Formula, Method, Bulk elastic modulus [GPa], experiment
PbFCl-type barium chloride fluoride, revPBE+D3, 41, "bulk modulus = 44 GPa (single crystal, 298 K, ultrasonic pulse echo and Brillouin scattering)"